First-principles data

At the PBEsol level, YZrCoNiAl [Pmm2] shows a ΔE_f of -0.46 eV per atom. According to r2SCAN, the neutral V_Zr defect in ZrGaAl2 [P4/mmm] (32-atom cell) has a mean outward displacement of first-shell atoms from the defect site of -0.102 Å and a largest host-atom relaxation distance of 0.107 Å. At the HSE12s level, the (110) surface of Hf2Zr3C2N3 [I4/mmm] (6.9 Å film) shows a work function φ of 2.54 eV. At the r2SCAN level, Au substituting for Hg (site 2 of 2) in MgHgSe2 [P1] (12.5% Au) shows a calculated ε(lowest unoccupied) − ε(highest occupied) of 0.426 eV. At the r²SCAN+rVV10 level, the Mn_Ge defect in Ti5Ge3 [P63/mcm] (1 in 12) shows an energy of substitution of 2.64 eV. According to r²SCAN+rVV10, the Na_Ca defect in tilasite (CaMgAsO4F) (1 in 4) has a calculated maximum gap around the Fermi energy of 4.434 eV and a calculated ε(lowest unoccupied) − ε(highest occupied) of 0.442 eV. At the PBEsol+DMFT level, Rh3CoRu4 [P2/m] shows a max. long-lived d moment (PM state) of 0.587 Bohr magnetons, a largest instantaneous d-shell moment m_inst of 1.632 Bohr magnetons and a QP mass enhancement of 1.400. According to HSE06, the neutral V_Ag defect in Ru6IrAg [P4/mmm] (32-atom cell) has an electronic density of states near the Fermi level (within about 0.4 eV) of 0.941 states/eV per atom. According to vdW-DF-C09, Hf2Ni3Cu4(001) [C2/m] (18.1 Å film) has an electronic density of states near the Fermi level (within about 0.2 eV) of 0.512 states/eV per atom. At the r2SCAN level, the (100) surface of Pb3Sn2SeTe4 [Imm2] (8.9 Å film) shows an average nearest-neighbor distance of 2.945 Å, a vertical distance between the film's topmost and bottommost nuclei of 6.933 Å and a shortest nearest-neighbor distance of 2.728 Å. According to PBEsol, Zr2Co [I4/mcm] has a cell volume per atom of 17.6 Å³/atom. In experiments on it, the volume is 18.62 Å³/atom (diffraction). According to PBEsol, CsK2I2Br [Cmmm] has a cell volume per atom of 45.9 Å³/atom. According to PBEsol, HfNbTi2O8(100) [Cmmm] (9.9 Å film) has a magnetization M of 0.07 Bohr magnetons per atom. At the r2SCAN level, the Sn_In defect in MgLaAgIn [F-43m] (1 in 8) shows a length of lattice vector a of 7.369 Å, an average bond length at the dopant site (8 nearest neighbors) of 3.185 Å and a ΔV_atom/V_atom of 0.104 %. According to r2SCAN, the (10-11) surface of Ni6Ga8Al [R-3] (11.1 Å film) has an electronic density of states near the Fermi level (within about 0.2 eV) of 0.408 states/eV per atom. According to LDA, a neutral S vacancy (site 2 of 5) in Pb7S5SeTe [Imm2] (28-atom cell) has a calculated ε(lowest unoccupied) − ε(highest occupied) of 0.000 eV. According to r²SCAN+rVV10, Mg2AgGaSe4 [I-42m] (remark: doubtful) has a directionally averaged hole effective mass (harmonic mean) of 0.570 m_0. According to BEEF-vdW, Fe4ZnGa(110) [C2/m] (14.0 Å film) has a calculated E_g of 0.00 eV. At the LDA level, Ni2SnAs(001) [Pmmn] (13.0 Å film) (remark: doubtful: it includes the strain energy of another functional's geometry) shows a surface energy γ of 1.26 J m-2. At the LDA level, the Li_Cu defect in Ag5Cu [Amm2] (1 in 6) shows an electronic density of states near the Fermi level (within about 0.4 eV) of 0.276 states/eV per atom. At the PBEsol level, the neutral V_In defect (12-fold site) in Pd5In6 [C2/m] (33-atom cell, Pd-rich) shows a defect formation enthalpy ΔH_f of 0.49 eV. According to HSE06, a neutral Br-on-Nb antisite in Fr2NbSeBr5 [I4mm] (36-atom cell) (remark: doubtful) has a calculated maximum gap around the Fermi energy of 1.172 eV. According to PBEsol, a neutral Ga vacancy (site 2 of 2) in Ga3Al5As8 [Pmm2] (64-atom cell) has a calculated maximum gap around the Fermi energy of 1.112 eV and a calculated ε(lowest unoccupied) − ε(highest occupied) of 0.000 eV. At the PBEsol level, the Au_Pd defect (13-fold site) in ordered Ba0.2Ca0.8Pd [P4/mmm] (1 in 20) shows an energy of substitution of -0.51 eV. According to MACE-MPA-0 (machine-learned potential), the Sn_Cr defect (site 1 of 2) in trichromium dicarbide [Cmcm] (1 in 18) has an energy of substitution of 4.57 eV. At the r2SCAN level, MoRh3Al2 [P4/mmm] shows a cell volume per atom of 13.6 Å³/atom. According to HSE06+D3(BJ), the Pb_Sn defect (next to 3 S and 3 Se) in ZrSn2S2Se4 [P3m1] (1 in 8) (remark: doubtful: it includes the strain energy of another functional's geometry) has an energy of substitution of 1.41 eV. According to r2SCAN, La2RhGa [P21/m] has a length of lattice vector a of 6.326 Å, a length of lattice vector b of 3.981 Å, a c-axis length of 8.888 Å, a D_calc of 7.146 g/cm3, an average nearest-neighbor distance of 2.814 Å and a conventional unit cell angle β of 110.7 °. At the r2SCAN level, Cu5Hg2Ga [Fmmm] shows a c-axis length of 12.63 Å, a D_calc of 11.53 g/cm3, an average nearest-neighbor distance of 2.567 Å and an average distance between Ga and its 8 nearest neighbours of 2.506 Å. According to r²SCAN+rVV10, the Ni_Au defect in MgYAu2 [Fm-3m] (1 in 16) has an energy of substitution of 1.40 eV. According to optB86b-vdW, BaPd4Ge4(101) [I4/m] (8.3 Å film) (remark: doubtful: it includes the strain energy of another functional's geometry) has a surface energy γ of 1.01 J m-2. At the r2SCAN level, the neutral V_Cd defect (site 2 of 4) in ordered CdS0.5Se0.5 [Cm] (32-atom cell) shows a mean outward displacement of first-shell atoms from the defect site of -0.050 Å and a largest host-atom relaxation distance of 0.201 Å.